Benchmark for C2H3ClCu2N4S (C2/c)

Volume
- lab: 13.33 Å³/atom (296 K, diffraction)
- calculated, r²SCAN+rVV10: 12.67 Å³/atom